Experiment gives MgScAlO4 (alloy, R-3m) a highest zone-centre phonon of 840 cm⁻¹ (polarised Raman scattering). Within HSE06, orthorhombic MgScAlO4 (Imma) (remark: without LO-TO splitting) is found to have an ω_max(Γ) of 700 cm-1. Within r2SCAN+rVV10, monoclinic Pb2Ti3O8 (C2/m) (remark: without LO-TO splitting) is found to have an ω_max(Γ) of 684 cm-1. In experiments on CuInO2 (R-3m), the highest zone-centre phonon is 678 cm⁻¹ (3-layer polytype, powder, Raman). delafossite CuInO2 (R-3m) was studied in HSE06 (remark: without LO-TO splitting), where its ω_max(Γ) equals 675 cm-1. Within HSE06+D3, rhombohedral ordered Hg0.5Zn0.5S (R3m) (remark: without LO-TO splitting) is found to have an ω_max(Γ) of 343 cm-1. BaW3O10 (P21/c) was studied in r2SCANh (remark: without LO-TO splitting), where its ω_max(Γ) equals 1032 cm-1. CuZn3InS5 (C2221) was studied in r2SCANh (remark: without LO-TO splitting), where its ω_max(Γ) equals 354 cm-1. monoclinic SrTa6O16 (Cm) was studied in r2SCANh (remark: without LO-TO splitting), where its ω_max(Γ) equals 913 cm-1. monoclinic Ba2PbTeO6 (C2/m) was studied in HSE06 (remark: without LO-TO splitting), where its ω_max(Γ) equals 689 cm-1. Within r2SCANh, rhombohedral Sr3Nb2O8 (R-3m) (remark: without LO-TO splitting) is found to have an ω_max(Γ) of 894 cm-1. scheelite ThGeO4 was studied in r²SCAN (remark: without LO-TO splitting), where its ω_max(Γ) equals 774 cm-1. Within r2SCAN0, orthorhombic SrB4O7 (Pmn2_1) (remark: without LO-TO splitting) is found to have an ω_max(Γ) of 1393 cm-1. Within r2SCAN+U, monoclinic TlGdW2O8 (C2/c) (remark: without LO-TO splitting) is found to have an ω_max(Γ) of 926 cm-1. monoclinic Bi2Ti4O11 (C2/m) was studied in HSE06 (remark: without LO-TO splitting), where its ω_max(Γ) equals 918 cm-1. BaGa2SiS6 (P1) was studied in r2SCAN+rVV10 (remark: without LO-TO splitting), where its ω_max(Γ) equals 540 cm-1. Within r2SCAN+U, thortveitite-type Mn2V2O7 (remark: without LO-TO splitting) is found to have an ω_max(Γ) of 877 cm-1. Within r2SCAN+U, monoclinic BaMn2O4 (P2_1/m) (remark: without LO-TO splitting) is found to have an ω_max(Γ) of 635 cm-1. Within HSE06, scheelite-type KIO4 (remark: without LO-TO splitting) is found to have an ω_max(Γ) of 883 cm-1. Within r2SCANh, monoclinic TlTaO4 (P2/c) (remark: without LO-TO splitting) is found to have an ω_max(Γ) of 804 cm-1. In the lab, LaTaO4 (P21/c) shows a highest zone-centre phonon of 832 cm⁻¹ (polycrystal, 97.5% dense, infrared reflectivity fit). Within r2SCANh, monoclinic LaTaO4 (P21/c) (remark: without LO-TO splitting) is found to have an ω_max(Γ) of 880 cm-1. Within r2SCANh, Cu2CdSiTe3S (Cm) (remark: without LO-TO splitting) is found to have an ω_max(Γ) of 448 cm-1. Within r²SCAN, monoclinic Mg2Ge3O8 (C2/m) (remark: without LO-TO splitting) is found to have an ω_max(Γ) of 770 cm-1. Within r²SCAN, tetragonal Ba3In2O6 (I4/mmm) (remark: without LO-TO splitting) is found to have an ω_max(Γ) of 566 cm-1. hexagonal Ni2Mo3O8 (P6_3mc) was studied in r2SCAN+U (remark: without LO-TO splitting), where its ω_max(Γ) equals 837 cm-1. tetragonal ordered Mg0.5Hg0.5Te (I-42d) was studied in r2SCANh (remark: without LO-TO splitting), where its ω_max(Γ) equals 255 cm-1.